Relaxed structures from a DFT study of interstitial Mg in Bi2Se3 (R-3m)

They can include metastable forms and reference structures, such as a clean host or a free molecule. Learned potentials proposed many of the starting structures, and made any amorphous part.

A periodic cell (Bi20MgSe30), relaxed in DD-RSH-CAM:
51
Lattice="-10.3616 3.5894 0 -4.1447 -4.7858 -9.76 -6.217 -5.9823 9.76" pbc="T T T"
Se -14.478 -1.19 -9.703
Bi -12.41 -2.41 -7.746
Bi -8.289 -2.377 -7.704
Se -14.489 -3.585 -6.229
Se -10.357 -3.572 -6.197
Se -6.201 -3.59 -6.202
Se -12.417 -0.031 -6.243
Se -2.105 -1.649 -3.563
Se -12.422 -4.809 -3.381
Se -8.282 -4.761 -3.359
Se -14.528 -1.234 -3.357
Se -10.356 -1.234 -3.363
Se -6.217 -1.205 -3.387
Se -16.548 -4.758 -3.346
Bi -10.328 -5.973 -1.852
Bi -4.157 -2.413 -1.853
Bi -10.386 1.173 -1.854
Bi -18.639 -5.961 -1.843
Bi -14.517 -5.988 -1.85
Bi -6.224 -5.972 -1.819
Bi -12.439 -2.415 -1.837
Bi -8.282 -2.376 -1.825
Se -16.543 -7.194 0.083
Se -12.419 -7.176 0.091
Se -8.294 -7.18 0.107
Se -14.51 -3.583 0.091
Se -10.367 -3.582 0.086
Se -6.243 -3.572 0.106
Se -12.453 0.002 0.088
Se -8.283 -0.003 0.084
Se -4.151 0.013 0.065
Bi -10.347 -8.383 2.035
Bi -16.564 -4.813 1.98
Bi -12.439 -4.763 2.032
Bi -8.28 -4.778 1.962
Bi -14.507 -1.196 1.963
Bi -10.36 -1.184 1.957
Bi -6.22 -1.189 2.022
Bi -2.067 -1.22 2.029
Se -10.368 -5.966 3.521
Se -6.226 -5.998 3.495
Se -12.457 -2.356 3.498
Se -8.289 -2.36 3.517
Se -4.121 -2.351 3.519
Se -14.499 -5.959 3.558
Bi -8.274 -4.784 6.117
Se -10.756 -3.366 6.172
Se -5.795 -3.369 6.185
Se -14.558 -3.593 6.384
Bi -12.452 -4.755 7.899
Mg -8.284 -4.782 8.934

A periodic cell (Bi20MgSe30, charge +1, net moment 1 μB), relaxed in DD-RSH-CAM:
51
Lattice="-10.3616 3.5894 0 -4.1447 -4.7858 -9.76 -6.217 -5.9823 9.76" pbc="T T T"
Bi -12.399 -2.423 -7.733
Bi -8.267 -2.379 -7.701
Se -14.5 -3.587 -6.221
Se -10.361 -3.571 -6.201
Se -6.195 -3.58 -6.192
Se -12.429 -0.04 -6.235
Se -2.085 -1.615 -3.496
Se -16.556 -4.77 -3.351
Se -12.432 -4.788 -3.369
Se -8.29 -4.776 -3.363
Se -14.533 -1.219 -3.37
Se -10.362 -1.22 -3.362
Se -6.216 -1.21 -3.382
Bi -18.618 -5.997 -1.828
Bi -6.231 -5.978 -1.843
Bi -14.498 -5.936 -1.806
Bi -10.358 -5.944 -1.824
Bi -12.456 -2.387 -1.846
Bi -8.295 -2.386 -1.841
Bi -4.184 -2.414 -1.832
Bi -10.343 1.164 -1.817
Se -10.38 -10.736 0.034
Se -4.112 0.027 0.042
Se -16.554 -7.185 0.095
Se -12.424 -7.206 0.066
Se -8.293 -7.186 0.095
Se -14.51 -3.571 0.122
Se -10.377 -3.578 0.083
Se -6.22 -3.567 0.099
Se -12.455 -0.003 0.125
Se -8.28 -0.011 0.089
Bi -8.288 -4.788 1.873
Bi -10.342 -8.4 2.019
Bi -16.58 -4.831 1.99
Bi -12.462 -4.727 2.035
Bi -14.502 -1.163 1.992
Bi -10.386 -1.18 1.988
Bi -6.209 -1.201 2.032
Bi -2.063 -1.204 2.034
Se -10.342 -5.954 3.496
Se -6.255 -5.989 3.493
Se -12.455 -2.361 3.545
Se -8.27 -2.379 3.512
Se -14.496 -5.958 3.56
Se -4.124 -2.336 3.551
Bi -8.258 -4.824 5.773
Se -10.657 -3.398 6.294
Se -5.871 -3.404 6.266
Se -14.539 -3.613 6.399
Bi -12.451 -4.797 7.937
Mg -8.292 -4.767 8.797
